{"compound": "GeS2O8", "space_group": "C2/m, #12", "system": "P_O defect (site 2 of 3), sublattice concentration 1/24", "method": "r2SCANh", "theoretical widest band gap in the vicinity of the Fermi level [eV]": 1.965, "theoretical energy of the lowest unoccupied state relative to the highest occupied state [eV]": 1.796, "M_tot per cell [Bohr magnetons]": 1, "maximum local spin moment [Bohr magnetons]": 0.330}
{"compound": "MgAs2", "space_group": "I4_122, #98", "method": "HSE06 hybrid DFT", "theoretical widest band gap in the vicinity of the Fermi level [eV]": 1.512, "theoretical energy of the lowest unoccupied state relative to the highest occupied state [eV]": 1.512}
{"compound": "Cd4HgZnS6", "space_group": "P3m1, #156", "system": "Hg_S× defect (site 5 of 6), 36-atom supercell", "method": "PBE0", "remark": "doubtful: the moment doesn't fit the electron count, so bands are partly filled on this k-mesh", "theoretical widest band gap in the vicinity of the Fermi level [eV]": 0.949, "theoretical energy of the lowest unoccupied state relative to the highest occupied state [eV]": 0.000, "M_tot per cell [Bohr magnetons]": 1.5, "maximum local spin moment [Bohr magnetons]": 0.170}
{"compound": "BaNiO2", "space_group": "Cmcm, #63", "method": "HSE12s", "theoretical widest band gap in the vicinity of the Fermi level [eV]": 3.542, "theoretical energy of the lowest unoccupied state relative to the highest occupied state [eV]": 3.542}
{"compound": "CaSnO3", "space_group": "R-3", "system": "Lu substituting for Ca, 1 in 8", "measured": "undoped CaSnO3 (R-3): band gap = 4.4 eV (powder, optical absorption)", "method": "HSE06 hybrid DFT", "theoretical widest band gap in the vicinity of the Fermi level [eV]": 4.374, "theoretical energy of the lowest unoccupied state relative to the highest occupied state [eV]": 0.000}
{"compound": "In3Al5N8", "space_group": "Cm, #8", "system": "Sn_Al defect (site 4 of 5), sublattice concentration 1/10", "method": "HSE06 hybrid DFT", "theoretical widest band gap in the vicinity of the Fermi level [eV]": 2.034, "theoretical energy of the lowest unoccupied state relative to the highest occupied state [eV]": 0.000}
{"compound": "chalcopyrite ZnSnP2", "space_group": "I-42d, #122", "measured": "band gap = 1.45 eV (chalcopyrite, 300 K, direct, undoped)", "method": "DFT-LDA", "theoretical widest band gap in the vicinity of the Fermi level [eV]": 0.981, "theoretical energy of the lowest unoccupied state relative to the highest occupied state [eV]": 0.981}
{"compound": "hexagonal LaH3O3", "space_group": "P6_3/m, #176", "system": "H_i× defect, 28-atom supercell", "method": "r2SCAN meta-GGA", "theoretical widest band gap in the vicinity of the Fermi level [eV]": 3.293, "theoretical energy of the lowest unoccupied state relative to the highest occupied state [eV]": 0.546}
{"compound": "PbFCl-type BaFBr", "measured": "band gap = 8.3 eV (excitation spectrum threshold)", "method": "HSE06@PBE", "theoretical widest band gap in the vicinity of the Fermi level [eV]": 6.071, "theoretical energy of the lowest unoccupied state relative to the highest occupied state [eV]": 6.071}
{"compound": "AgAlTe2", "space_group": "I-42d", "measured": "band gap = 2.27 eV", "method": "DFT (PBEsol)", "theoretical widest band gap in the vicinity of the Fermi level [eV]": 1.096, "theoretical energy of the lowest unoccupied state relative to the highest occupied state [eV]": 1.096}
{"compound": "ZrTi2GeO8", "space_group": "Cm", "system": "neutral Ti interstitial, 36-atom cell", "method": "mBJ", "theoretical widest band gap in the vicinity of the Fermi level [eV]": 2.011, "theoretical energy of the lowest unoccupied state relative to the highest occupied state [eV]": 0.599}
{"compound": "BaBS3", "space_group": "P1, #1", "method": "r2SCAN+rVV10+SOC", "theoretical widest band gap in the vicinity of the Fermi level [eV]": 1.857, "theoretical energy of the lowest unoccupied state relative to the highest occupied state [eV]": 1.857}